In₂Al₄N₅Sb (space group #156), at 2 GPa by rev-vdW-DF2 => ΔV/V -2.136 %
MgSn₃O₄ (space group #99) by optB88-vdW => conduction-band effective mass 0.48 m₀
Hf2InC MAX phase (space group P63/mmc) by WC => calculated VBM–CBM gap 0.00 eV; vs experiment: band gap 0 eV (211 MAX phase, a metal, no gap)
2H-tungsten(IV) selenide, (0001) plane strained biaxially by +3% by PBE0@PBE => calculated VBM–CBM gap 1.90 eV; vs experiment: unstrained WSe2 (2H, P63/mmc): band gap 1.2 eV